We ran HSEsol on Y3Pd2In3 (space group P-62m) and found that its volume per atom is 22.7 Å3/atom. When orthorhombic CuInSnSe₄ (space group Imma) is calculated with DFT (PBEsol), the volume per atom is 23.7 Å3/atom. When orthorhombic ZrTi₅AlP₂ (space group Amm2) is calculated with DFT (PBEsol), the volume per atom is 15.9 Å3/atom. We ran r²SCAN+D3(BJ) on Hf2MoS6 (space group R-3) (at 2 GPa) and found that its volume per atom is 20.0 Å3/atom. We ran DFT-LDA on hexagonal NbTe (space group P6₃/mmc) and found that its volume per atom is 20.4 Å3/atom. When SbH4Br (space group P4/nmm) is calculated with PET-MAD-S 1.6+D3(BJ) (machine-learned potential), the volume per atom is 15.2 Å3/atom. When NiAs-type MgTe (space group P6₃/mmc) is calculated with DFT (PBEsol), the volume per atom is 25.8 Å3/atom. Experimentally, MgTe (P63mc) has a volume of 32.42 Å³/atom (diffraction). When LuNb2Al4 (space group I4/mmm) (+1% biaxial strain in the (001) plane) is calculated with PET-MAD-S 1.6 (machine-learned potential), the volume per atom is 18.3 Å3/atom. We ran hybrid DFT (HSE06) on orthorhombic Mg₂Pb₃S₃Se₂ (space group Imm2) (at p = 8 GPa) and found that its volume per atom is 21.7 Å3/atom. We ran DFT (PBEsol) on trigonal Sr₆IrO (space group P3̄1m) (ε_[0001] = +1.6%, uniaxial) and found that its volume per atom is 38.8 Å3/atom. When MnZrO3 (space group R3c) (+0.75% biaxial strain in the (0001) plane) is calculated with PET-OMat-S (machine-learned potential), the volume per atom is 12.6 Å3/atom. We ran r²SCAN+D3(BJ) on rhombohedral TiNBr (space group R3̄m) (+1.5% biaxial strain parallel to (0001)) and found that its volume per atom is 16.4 Å3/atom. When unstrained TiNBr (Pmmn) is measured, the volume is 18.26 Å³/atom (diffraction). When monoclinic HfSbTe₄ (space group C2/m) (ordered, space group C2/m, 67% unlike pairs) is calculated with rev-vdW-DF2, the volume per atom is 31.4 Å3/atom. We ran DFT (r2SCAN) on orthorhombic BaIrIn₂ (space group Cmcm) (at p = 3 GPa) and found that its volume per atom is 24.8 Å3/atom. In the lab, BaIrIn2 (Cmcm) at ambient pressure shows a volume of 25.71 Å³/atom (diffraction). We ran DFT (r2SCAN) on tetragonal SiO₂ (space group I4₁/amd) (I41/amd starting geometry) and found that its volume per atom is 19.9 Å3/atom. Experiment gives SiO2 (P3221) a volume of 12.55 Å³/atom (diffraction). When rhombohedral Au₂Ga₂C₃ (space group R3m) is calculated with DFT (PBEsol), the volume per atom is 13.9 Å3/atom. We ran DFT (r2SCAN) on orthorhombic SrPbHf₂O₆ (space group Imm2) and found that its volume per atom is 13.7 Å3/atom. We ran r²SCAN-L on PuPt3 (space group Pm-3m) (remark: doubtful: the cell isn't fully relaxed) and found that its volume per atom is 18.1 Å3/atom. In the lab, PuPt3 (Pm-3m) shows a volume of 17.32 Å³/atom (diffraction). We ran DFT (r2SCAN) on tetragonal LaZnGa₃ (space group I4̄m2) and found that its volume per atom is 19.8 Å3/atom. When monoclinic FeSi (space group P2₁/c) is calculated with vdW-DF2 (remark: doubtful: the cell may not be fully relaxed), the volume per atom is 11.8 Å3/atom. When Fe4CoPd3 (space group P4/mmm) is calculated with PET-OMat-S (machine-learned potential), the volume per atom is 13.2 Å3/atom. We ran PET-OMat-S (machine-learned potential) on orthorhombic ordered Sn₀.₅Ge₂.₅Pb (space group Pmm2) and found that its volume per atom is 30.0 Å3/atom. We ran SevenNet-0 (machine-learned potential) on orthorhombic Al₅As₃Se₃ (space group Pmm2) (at p = 1.5 GPa) and found that its volume per atom is 23.9 Å3/atom. We ran DFT (r2SCAN) on monoclinic NiSi₂ (space group C2/m) and found that its volume per atom is 13.0 Å3/atom. When NiSi2 (Fm-3m) is measured, the volume is 13.17 Å³/atom (diffraction).